DFT results

Hf5MoCo4 in P4/mmm, +1.5% shear strain between [100] and [001] by r2SCAN+rVV10 -> D(E) averaged from about 0.2 eV below to about 0.2 eV above EF 0.572 states/eV per atom, spin polarization around the Fermi energy 31.41 %, largest local spin magnetic moment μ_spin 1.412 μ_B
YAu2Al2 in I4/mmm by PET-MAD-S 1.6 (machine-learned potential) -> Voigt–Reuss–Hill shear modulus 29.35 GPa, polycrystalline Young's modulus (Hill) 80.65 GPa, c11 138.7 GPa, c12 72.26 GPa, c13 102.2 GPa, c33 140.7 GPa
AuAlGeSe4 in I-4 by HSE06 hybrid DFT -> formation energy -0.5 eV per atom
Os9O10 in P-1, on the lattice of Fe9O10 by HSE06 hybrid DFT -> D(E) averaged from about 0.4 eV below to about 0.4 eV above EF 0.311 states/eV per atom
In2Al3As3Sb2 in Imm2, +1.5% biaxial strain in the (001) plane by r2SCAN meta-GGA -> electron effective mass 0.08 m_0
Cs2NaCoC6N6 in Fm-3m by DD-r2SCANH -> computed band gap 9.8 eV
SrCuZnGe2 in I-4m2 by HSE06 hybrid DFT -> V/N 20 Å^3/atom
BaNiCu2 in R-3m by PET-OMat-S (machine-learned potential) -> c44 8.44 GPa, Poisson's ratio from the Hill-averaged bulk and shear moduli 0.337
CdSc2SnO6 in R3 by SevenNet-l3i5 (machine-learned potential) -> c44 55.74 GPa, Poisson's ratio from the Hill-averaged bulk and shear moduli 0.330, polycrystalline longitudinal sound velocity 6.540 km s⁻¹, polycrystalline shear wave velocity 3.294 km s⁻¹, Debye characteristic temperature from elastic data 471.1 K
Nb2C in P-3m1 by r2SCAN meta-GGA -> bulk modulus B 234 GPa
MoB3 in R-3m by DFT (PBEsol) -> V/N 9 Å^3/atom
CsSiS3 in P-1 by PET-OMat-S (machine-learned potential) -> lowest zone-center optical phonon frequency (negative if imaginary) 47.81 1/cm
Mo3IrPtAl3 in P3, P3 order with 58% unlike pairs by HSE03 -> D(E) averaged from about 0.4 eV below to about 0.4 eV above EF 0.623 states/eV per atom
SrYAgSe3 in Cmcm, +0.5% biaxial strain in the (100) plane by r2SCAN meta-GGA -> a 4.172 Å, lattice parameter b 13.89 Å, c-axis lattice parameter 10.76 Å, D_calc 5.553 g/cm3, average nearest-neighbour interatomic distance 2.745 Å, shortest Y nearest-neighbour distance 2.911 Å
Mo3ReS6Te2 in Cm by r2SCAN+D3(BJ) -> shortest Re nearest-neighbour distance 2.359 Å, maximum distance from Re to its first-shell neighbors 2.394 Å
Ruddlesden–Popper Sr4Cr3O10 by mBEEF (remark: not the ground state; doubtful: the cell may not be fully relaxed) -> D(E) averaged from about 0.4 eV below to about 0.4 eV above EF 0.444 states/eV per atom, largest local spin magnetic moment μ_spin 2.170 μ_B
Ca3PSb in Pmmn by DFT (PBEsol) -> lowest zone-center optical phonon frequency (negative if imaginary) 36.32 1/cm
AuGa in P21/m, on the lattice of AuAl by HSE06 hybrid DFT -> computed band gap 0.0 eV; vs measured: unstrained AuGa (B31): band gap 0 eV (a metal, no gap)
FeNi in R-3m by DFT (PBEsol) -> magnetization M 1.5 μB/atom; vs measured: Fe0.5Ni0.5 (alloy, Fm-3m): saturation moment per atom 1.56 μB (single crystal, 300 K, disordered, volume magnetization)
MnCo3 in P63/mmc, on the lattice of WCo3 by r2SCAN meta-GGA -> average nearest-neighbour interatomic distance 2.508 Å, mean distance between the manganese site and the 12 closest atoms 2.527 Å
Ti2Ag3 in I4/mmm by SCAN+rVV10 (remark: doubtful: it includes the strain energy of another functional's geometry) -> formation energy 0.0 eV per atom
PtNi4 in I4/mmm, spins ferromagnetic by HSE06 hybrid DFT (remark: doubtful: the cell isn't fully relaxed) -> D(E) averaged from about 0.4 eV below to about 0.4 eV above EF 0.508 states/eV per atom, spin polarization around the Fermi energy -57.10 %, largest local spin magnetic moment μ_spin 1.134 μ_B
PbHgZn2Se4 in P3m1 by HSE06 hybrid DFT -> computed Eg (direct) 1.728 eV, directionally averaged hole effective mass (harmonic mean) 0.643 m_0
molybdenum diselenide (MoSe2) in P-6m2, at 2 GPa by HSE06 hybrid DFT -> computed band gap 1.3 eV; vs measured: MoSe2 (2H, P63/mmc) at ambient pressure: band gap 1.16 eV (single crystal, 300 K, FTIR transmission)